Computed values

With HSE12s+SOC, we obtain for tetragonal Zr₂AuNiCu₂In₂ (P-4m2) an electronic density of states near the Fermi level (within about 0.2 eV) of 0.196 states/eV per atom.

With GGA-PBEsol, we obtain for wolframite-type NiWO₄ (ε_biax = -1% in the (010) plane) a largest local spin magnetic moment μ_spin of 1.501 Bohr magnetons, a median photon energy hν for optical transitions of 3.676 eV, a strain energy of 2.086 meV atom⁻¹ and a half-trace of the in-plane stress tensor (compression negative) of -2.939 GPa. As measured, NiWO4 (P2/c) has an ordered moment of 2.25 μB (for Ni, by neutron diffraction, on a single crystal).